DFT results

r²SCAN run on Ba3In11 in #71 finished: bulk modulus B = 37 GPa
r²SCAN run on orthorhombic SrH2 finished: shear elastic modulus = 26.6 GPa, Young modulus = 65.1 GPa, Poisson's coefficient ν = 0.22, mass per unit volume = 3.34 g/cm^3, hydrostatic bulk modulus = 39.2 GPa, universal anisotropy factor A_U = 0.07; vs measured: density 3.27 g/cm³ (distorted PbCl2 type); SrH2 (P63/mmc): bulk modulus 42.4 GPa (extrapolated to zero pressure from above about 7 GPa, at room temperature, by x-ray diffraction under compression, on a powder)
r²SCAN run on Zr2PdSb in #11 finished: electron occupation of the 5p subshell per antimony atom = 3.7, E_F-referenced center of mass of the occupied Sb 5p partial DOS = -3.71 eV
r2SCAN+rVV10 run on Tl2ThTe3 in C2/m finished: electron DOS mass m_de = 4.4 mₑ, effective density of states in the conduction band at 300 K = 2.3e+20 cm⁻³, energy separation to the next conduction band = 0.00 eV, hole eff. mass = 0.39 mₑ, m_h* (DOS) = 0.38 mₑ, effective density of states at the valence band edge at 300 K = 5.8e+18 cm⁻³
r2SCAN+rVV10 run on SrCeCuSe2S in #63 finished: average volume per atom = 24.4 A^3/atom
r²SCAN run on LiCa2ScTe4 in P2/m finished: r²SCAN bandgap excluding SOC = 0.75 eV
r2SCAN+U run on clinopyroxene CaCoGe2O6 finished: modulus of the cobalt nuclear quadrupole coupling e²Qq/h = 95.8 MHz, highest nuclear quadrupole resonance frequency of cobalt = 19.5 MHz, electric field gradient V_zz at Ge = -11.3 ×10²¹ V/m², germanium electric field gradient (EFG) asymmetry parameter = 0.59, modulus of the germanium nuclear quadrupole coupling e²Qq/h = 53.4 MHz, highest nuclear quadrupole resonance frequency of germanium = 8.64 MHz
r²SCAN run on Rb2HfMoN4 in I-4 finished: convex hull distance ΔE_hull = 8 meV atom⁻¹, cohesive energy per atom = 5.01 eV atom⁻¹, mass per unit volume = 5.30 g/cm^3, spin-orbit-corrected formation energy per atom = -0.933 eV atom⁻¹
r²SCAN run on BaRh6Si4 in P-6m2 finished: Re(ε) at 633 nm = 3.0, ε_2 at 633 nm = 27
r²SCAN run on Hf6InSb2 in #189 finished: theoretical electronic band gap = 0.00 eV
r²SCAN run on Ta12Sn3As in Pmmm finished: ε″ (interband, 0.5 eV) = 62, ε″ (interband, 0.75 eV) = 43, ε″ (interband, 1 eV) = 29, ε″ (interband, 1.25 eV) = 26, ε″ (interband, 1.5 eV) = 30, ε″ (interband, 2 eV) = 28
r²SCAN run on orthorhombic Co2P (remark: metallic, and in good metals electrons carry most of the heat) finished: Pugh's ratio B/G = 2.36, longitudinal sound velocity v_L = 6.43 km/s, shear-wave speed c_s = 3.34 km/s, Debye sound velocity v_D = 3.74 km/s, Debye temperature θ_D = 507 K, theoretical minimum κ_L = 1.5 W/m·K